Task: estimate the DFT-r2SCAN result for α-Zn₂V₂O₇ ((001) in-plane biaxial strain of +3%, no out-of-plane cell relaxation).
Answer: ΔE vs. the undeformed cell 11.01 meV atom⁻¹ and average of the two in-plane principal stresses (tension taken as positive) 4.400 GPa

Q: What does MACE-MPA-0 (machine-learned potential) give for MnFeAl₂ (#123)?
A: The atomic volume is 12.4 A^3/atom.

Q: What does HSEsol give for AsNO (#24) (lattice fixed to that of PNO)?
A: The calculated minimum direct energy gap is 5.000 eV.

Q: What does DFT-HSE06 give for Sc4HfRu (P4/mmm)?
A: The atomic volume is 22.1 A^3/atom.

Q: What does DFT-PBEsol give for LaAlGe (#109) (lattice fixed to that of LaNiGe) (remark: without LO-TO splitting)?
A: The highest-frequency Γ mode without LO–TO splitting is 425 cm⁻¹.
As measured, unstrained LaAlGe (body-centred tetragonal, I41md) has a highest zone-centre phonon of 353 cm⁻¹ (single crystal, 300 K, polarised Raman).

Q: What does DFT-PBEsol give for In₄N₃As (#25)?
A: The formation energy is 0.08 eV/atom.

Q: What does DFT-HSE06 give for TaNb₂Au₆Ga₃ (#65)?
A: The atomic volume is 17.0 A^3/atom.

Task: estimate the HSE12s result for CoW (#221) (lattice fixed to that of CoFe).
Answer: magnetization M 1.16 Bohr magnetons per atom

Q: What does DFT-r2SCAN give for BiNbO4 (Pbcn)?
A: The hole effective mass mh* harmonically averaged over directions is 1.026 m_0.

Q: What does HSE06+D3(BJ) give for TaWSe3S (Pm)?
A: The calculated bandgap energy is 0.00 eV.

Q: What does DFT-r2SCAN give for MnIn₂S₂Se₂ (#1)?
A: The atomic volume is 26.8 A^3/atom.

Task: estimate the DFT-r2SCAN result for Hf₄RhCu (#123).
Answer: intrinsic resistivity at 300 K 25.3 uOhm cm